{"formula": "fluorite-type PtAl2", "xc": "SCAN", "remark": "doubtful: it includes the strain energy of another functional's geometry", "formation enthalpy [eV/atom]": -1.17, "measured": "formation enthalpy -252 kJ/mol, or -0.8706 eV/atom (quoted from the de Boer and Pretorius compilations)"}
{"formula": "KLaHfPbO6", "sg": "F-43m", "xc": "DFT (PBEsol)", "formation enthalpy [eV/atom]": -2.42}
{"formula": "TiP2S6", "sg": "Fdd2", "xc": "revPBE", "formation enthalpy [eV/atom]": -0.66}
{"formula": "LuTaO4", "sg": "P2_1, No. 4", "xc": "WC", "remark": "doubtful: it includes the strain energy of another functional's geometry", "formation enthalpy [eV/atom]": -3.23}